Calculated properties

Q: What does WC give for rhombohedral SbBPAs in R3m?
A: The average volume per atom is 18.6 Å³/atom.

As measured, NiBaO2 (Cmcm) has a volume of 15.58 Å³/atom (diffraction).
Q: What does DFT (PBEsol) give for trigonal NiBaO2 in P3121 (parallel spin configuration)?
A: The average volume per atom is 15.8 Å³/atom.

In experiments on unstrained Ag (Fm-3m), the volume is 17.05 Å³/atom (293 K, diffraction).
Q: What does MACE-MPA-0 (machine-learned potential) give for body-centered cubic Ag (ε_[001] = +2.4%, uniaxial)?
A: The average volume per atom is 18.2 Å³/atom.

Q: What does PET-MAD-S 1.6 (machine-learned potential) give for Rh3Zn in Imm2 (+0.75% biaxial strain in the (100) plane)?
A: The average volume per atom is 13.7 Å³/atom.

Q: What does DFT-LDA give for hexagonal AuMo4GeC2 in P-6m2?
A: The average volume per atom is 13.1 Å³/atom.

In the lab, C16H6S6 (C2/c) at ambient pressure shows a volume of 12.73 Å³/atom (160 K, diffraction).
Task: estimate the r2SCAN+D4 result for monoclinic C16H6S6 in C2/c (under an applied pressure of 1.5 GPa).
Answer: average volume per atom 11.6 Å³/atom

Task: estimate the DFT (PBEsol) result for rhombohedral BiGaO in R-3m.
Answer: average volume per atom 17.9 Å³/atom

Measurements on Pd3Nb (I4/mmm) at ambient pressure find a volume of 14.90 Å³/atom (diffraction).
Task: estimate the AM05 result for D022 Pd3Nb in I4/mmm (under an applied pressure of 2 GPa).
Answer: average volume per atom 14.8 Å³/atom

Task: estimate the PET-OMat-S (machine-learned potential) result for CSi5 in C222 (+3% biaxial strain in the (010) plane).
Answer: average volume per atom 17.0 Å³/atom

Task: estimate the DFT (r2SCAN) result for V3Se in I-42m.
Answer: average volume per atom 13.6 Å³/atom

Q: What does hybrid DFT (HSE06) give for monoclinic W2Al2O7 in C2/m (under an applied pressure of 2.5 GPa) (remark: doubtful: it relaxed to a cell whose proportions differ from the given one's by over 8%)?
A: The average volume per atom is 10.6 Å³/atom.

Q: What does DFT (PBEsol) give for orthorhombic Ni2N in Pbcn?
A: The average volume per atom is 9.2 Å³/atom.

Q: What does PET-OMat-S (machine-learned potential) give for tetragonal Ni3CoGe2 in P4mm (+0.8% biaxial strain parallel to (001))?
A: The average volume per atom is 12.4 Å³/atom.

Q: What does DFT (PBEsol) give for In3Te2S2 in C2/m?
A: The average volume per atom is 25.9 Å³/atom.

Task: estimate the DFT (PBEsol) result for orthorhombic Co2Fe5Mn in Pmmm.
Answer: average volume per atom 10.9 Å³/atom

Q: What does DFT (r2SCAN) give for orthorhombic Ga3In3PSb5 in Pmm2 (-1.2% biaxial strain parallel to (001))?
A: The average volume per atom is 25.0 Å³/atom.